Calculated properties

hexagonal HoInO3 [P63cm, hexagonal] | r2SCAN | volume 13.8 Å³ per atom
orthorhombic GdPd5 [Cmmm, orthorhombic] | r2SCAN | volume 16.6 Å³ per atom
triclinic FeGa11Se30 [P1, triclinic] | r2SCAN+rVV10 | volume 25.0 Å³ per atom
tetragonal RhTa [P4/mmm, tetragonal] | r2SCAN | volume 15.6 Å³ per atom
orthorhombic Tb2Te3 (terbium(III) telluride) [Fddd, orthorhombic] | r2SCAN+rVV10 | volume 34.7 Å³ per atom
trigonal Al18C29SZr18 [P31m, trigonal], nonmagnetic calculation | r2SCAN | volume 12.3 Å³ per atom
rhombohedral C4Ta3Zr [R-3m, rhombohedral] | r2SCAN | volume 11.5 Å³ per atom
orthorhombic AgAsMoO6 [P212121, orthorhombic] | r2SCAN | volume 13.7 Å³ per atom
L12 Fe3Ga [Pm-3m] | r2SCAN | volume 12.1 Å³ per atom [experiment: volume 12.67 Å³/atom (diffraction)]
monoclinic AgAs24Co23Rh24 [Pm, monoclinic] | r2SCAN | volume 13.1 Å³ per atom
tetragonal LaAlGe (lanthanum aluminum germanide) [I41md, tetragonal] | r2SCAN | volume 23.6 Å³ per atom [experiment: volume 23.23 Å³/atom (diffraction)]
C3Nb4Si MAX phase | r2SCAN | volume 12.6 Å³ per atom
orthorhombic Cu5InTh [Pnma, orthorhombic] | r2SCAN | volume 15.7 Å³ per atom
orthorhombic InSeY2 [Cmcm, orthorhombic] | r2SCAN+rVV10 | volume 25.7 Å³ per atom
tetragonal GeTi3 [P42/n, tetragonal], nonmagnetic calculation | r2SCAN+rVV10 | volume 16.6 Å³ per atom
tetragonal AsErOZn [P4/nmm, tetragonal] | r2SCAN | volume 16.8 Å³ per atom
monoclinic Ge6La4Mg7 [C2/m, monoclinic] | r2SCAN | volume 23.9 Å³ per atom [experiment: volume 23.76 Å³/atom (296 K, diffraction)]
PdSnSe2 [Pbcm] | r2SCAN | volume 22.8 Å³ per atom
tetragonal Al2CuLiTe4 [I-4, tetragonal] | r2SCAN+rVV10 | volume 28.1 Å³ per atom
monoclinic CuGaSTe [Cc, monoclinic] | HSEsol | volume 22.1 Å³ per atom
monoclinic Ge3Ni5 [C2/c, monoclinic] | r2SCAN | volume 12.1 Å³ per atom
orthorhombic Hf4N6Sr [Cmcm, orthorhombic] | r2SCAN | volume 13.1 Å³ per atom
orthorhombic F6PaRb [Cmme, orthorhombic] | r2SCAN+rVV10 | volume 18.4 Å³ per atom [experiment: volume 17.73 Å³/atom (diffraction)]
orthorhombic Sb2Sc3Se [Immm, orthorhombic] | r2SCAN+rVV10 | volume 23.5 Å³ per atom
CuAlSnSe4 [I-4] | r2SCAN | volume 25.1 Å³ per atom
tetragonal Nb3Se2 [I4/mmm, tetragonal] | vdW-DF3-opt2 | volume 19.4 Å³ per atom
monoclinic Ag2GeMgO4 [Pc, monoclinic] | HSE06 | volume 14.0 Å³ per atom
In4AsP3 [P-43m] | r2SCAN+rVV10 | volume 26.1 Å³ per atom
hexagonal Bi2FeTb6 [P-62m, hexagonal] | r2SCAN | volume 28.4 Å³ per atom
triclinic N16VY7Zr8 [P-1, triclinic] | r2SCAN | volume 12.9 Å³ per atom
monoclinic Ag8Cd4CoS4Se12Sn3 [Cm, monoclinic] | r2SCAN+rVV10 | volume 25.9 Å³ per atom
orthorhombic Pb5ZrTi4O15 (PZT 20/80) [Cmm2, orthorhombic] | HSE06 | volume 13.7 Å³ per atom